{"compound": "Ag8Zn3Sc4VF28", "space_group": "P-1", "method": "r²SCAN", "volume [A^3/atom]": 13.9}
{"compound": "Cu11Al9", "space_group": "P2/m", "method": "r²SCAN", "volume [A^3/atom]": 13.5}
{"compound": "CaVO2", "space_group": "R-3m", "method": "r2SCAN+U", "volume [A^3/atom]": 11.6}
{"compound": "Ce2WC2", "space_group": "P4_2/mnm", "method": "r²SCAN", "volume [A^3/atom]": 16.8}
{"compound": "Ta3Te2", "space_group": "I4/mmm", "method": "r2SCAN+rVV10", "volume [A^3/atom]": 22.4}
{"compound": "CoGa2Se4", "space_group": "P-3m1", "method": "r2SCAN+rVV10", "volume [A^3/atom]": 22.1}
{"compound": "Cs2S2O6", "space_group": "P6_3mc", "method": "r²SCAN", "volume [A^3/atom]": 20.4, "experimental value": "volume = 20.19 Å³/atom (diffraction)"}
{"compound": "Ta4GaC3", "space_group": "P6_3/mmc", "system": "no spin", "method": "r²SCAN", "volume [A^3/atom]": 12.7}
{"compound": "Co4Ga13", "space_group": "C2/m", "method": "r²SCAN", "volume [A^3/atom]": 14.3}
{"compound": "LaHf27Zr26N54", "space_group": "P-1", "method": "r²SCAN", "volume [A^3/atom]": 11.9}
{"compound": "KNbO3", "space_group": "Pm-3m", "method": "r2SCANh", "volume [A^3/atom]": 12.6, "experimental value": "KNbO3 (P4mm): volume = 12.98 Å³/atom (diffraction)"}
{"compound": "Hg3In2Se6", "space_group": "C2", "method": "HSEsol", "volume [A^3/atom]": 28.0}
{"compound": "LaIn3", "space_group": "Pm-3m", "system": "no spin", "method": "r²SCAN", "volume [A^3/atom]": 27.1}
{"compound": "Ba5Bi3O", "space_group": "Pnma", "method": "r²SCAN", "volume [A^3/atom]": 40.8}
{"compound": "SrCu2GeS4", "space_group": "P3_221", "method": "r2SCAN+rVV10", "volume [A^3/atom]": 20.4, "experimental value": "SrCu2GeS4 (P32): volume = 20.81 Å³/atom (diffraction)"}
{"compound": "Nd2Ru2O7", "space_group": "Fd-3m", "method": "r²SCAN", "volume [A^3/atom]": 12.7}